First-principles data

We ran DFT (r2SCAN) on In$_4$Ga$_3$Sb$_3$As$_4$ [R3m, rhombohedral] and found that its volume is 28.8 Å^3/atom.

When As$_2$Sb$_2$S$_3$Se$_3$ [R3m, rhombohedral] is calculated with rVV10, the volume is 24.6 Å^3/atom.

We ran SCAN+rVV10 on BaRh$_2$Sn [R$\bar{3}$m, rhombohedral] and found that its volume is 24.9 Å^3/atom.

When Pb7Sn3 [C2/m] (-1% biaxial strain in the (001) plane) is calculated with DFT-PBEsol, the volume is 28.8 Å^3/atom.

When barium metatantalate (BaTa$_2$O$_6$) [P4/mmm, tetragonal] is calculated with MACE-MPA-0 (machine-learned potential), the volume is 14.6 Å^3/atom.

When Zn8S3SeTe4 [P3m1] is calculated with DFT-PBEsol, the volume is 23.9 Å^3/atom.

When YbCo2 (Fd-3m) is measured, the volume is 15.04 Å³/atom (diffraction). We ran MACE-MPA-0 (machine-learned potential) on YbCo$_2$ [I4$_1$/amd, tetragonal] and found that its volume is 14.9 Å^3/atom.

When Ta$_2$WIr [Fm$\bar{3}$m, cubic] is calculated with hybrid DFT (HSE06), the volume is 16.3 Å^3/atom.

We ran PET-OMat-S (machine-learned potential) on Ca$_2$Cu$_3$ [Immm, orthorhombic] and found that its volume is 20.1 Å^3/atom.

When unstrained Al2O3 (R-3c) is measured, the volume is 8.50 Å³/atom (diffraction). We ran DFT (r2SCAN) on alumina (Al$_2$O$_3$) [Cmc2$_1$, orthorhombic] (+2% biaxial strain in the (001) plane) and found that its volume is 13.5 Å^3/atom.

When In$_3$Ga$_4$P$_4$As$_3$ [R3m, rhombohedral] is calculated with DFT-PBEsol, the volume is 23.5 Å^3/atom.

We ran hybrid DFT (HSE06) on Nb3RuCN2 [Imm2] and found that its volume is 11.5 Å^3/atom.

In the lab, unstrained ZnO (P63mc) shows a volume of 11.90 Å³/atom (298 K, diffraction). When B3 zinc oxide (-1.2% uniaxial strain along [001]) is calculated with Tersoff (force field), the volume is 11.8 Å^3/atom.

When Sn$_6$STe$_5$ [P$\bar{3}$m1, trigonal] (at 2 GPa) is calculated with optB88-vdW, the volume is 30.2 Å^3/atom.

We ran SevenNet-0 (machine-learned potential) on HgZn4S5 [I-4] (-0.8% biaxial strain in the (001) plane) and found that its volume is 21.3 Å^3/atom.

We ran DFT (r2SCAN) on BaAu$_3$Ga [I4mm, tetragonal] and found that its volume is 23.6 Å^3/atom.

When alpha-ThSi2-type lanthanum disilicide is calculated with rMS-RPBEl, the volume is 21.6 Å^3/atom.

We ran r2SCAN+D4 on LiSrCuF6 [P312] (+0.75% uniaxial strain along [1-100]) and found that its volume is 13.0 Å^3/atom.

We ran DFT (r2SCAN) on GaAl$_4$P$_3$As$_2$ [R3m, rhombohedral] and found that its volume is 21.4 Å^3/atom.

When stannite-type Cu₂HgSnTe₄ is calculated with DFT-PBEsol, the volume is 29.5 Å^3/atom.

We ran HSEsol+SOC on CsAgO$_2$ [C2/c, monoclinic] and found that its volume is 23.7 Å^3/atom.

We ran r2SCAN+D3(BJ)-ATM on HgB$_2$C$_8$N$_8$ [P$\bar{3}$m1, trigonal] and found that its volume is 16.5 Å^3/atom.

We ran BEEF-vdW on YVS$_4$ [P$\bar{1}$, triclinic] and found that its volume is 26.7 Å^3/atom.

When Zr$_4$AlN$_3$ [Pm$\bar{3}$m, cubic] is calculated with hybrid DFT (HSE06), the volume is 13.9 Å^3/atom.